DFT results

crystal; symmetry; case; functional; remark; me* [m_0]; expt.
hexagonal cadmium selenide; -; -; PBE+D3(BJ); -; 0.07; electron mass = 0.13 m_e (mean value)
CuAu-ordered InGaP2; P-4m2; +1% biaxial strain in the (001) plane; LDA; -; 0.08; InGaP2 (alloy, F-43m): electron mass = 0.092 m_e (film, optically detected cyclotron resonance)
marcasite FeS2; Pnnm; at 15 GPa; LDA; doubtful; 1.41; -
Ga₃P₂Sb; #119; -; GGA-PBE; -; 0.04; -
Ca₂ZnN₂; #139; +1.6% biaxial strain in the (001) plane, other dimensions held; GGA-PBEsol; -; 1.28; -
rock-salt barium selenide; #225; -1% uniaxial strain along [110]; GGA-PBEsol; doubtful; 0.39; -
BaMg₂P₂; #164; -; GGA-PBEsol; -; 0.38; -
δ-HAlO₂; #31; +1.5% biaxial strain in the (001) plane; GGA-PBEsol; -; 0.39; -
K₂PdC₂; #164; +1.5% uniaxial strain along [0001]; GGA-PBE; -; 0.39; -
hexagonal lanthanum oxide; #164; -3.6% uniaxial strain along [0001], other dimensions held; LAK; -; 1.22; -
HfSiC₂; #160; +1.2% biaxial strain in the (0001) plane; GGA-PBEsol; doubtful; 0.45; -
CsLuS₂; #166; -; GGA-PBE; -; 0.46; -
matlockite-type SrFI; -; -; GLLB-SC; -; 0.47; -
Ga₂AlP₂Sb; #119; -; revTPSS; -; 0.12; -
rock-salt SrS; Fm-3m; -; PW91; -; 0.40; -
rock-salt sodium fluoride; #225; -3% uniaxial strain along [110], other dimensions held; GGA-PBEsol; -; 0.56; -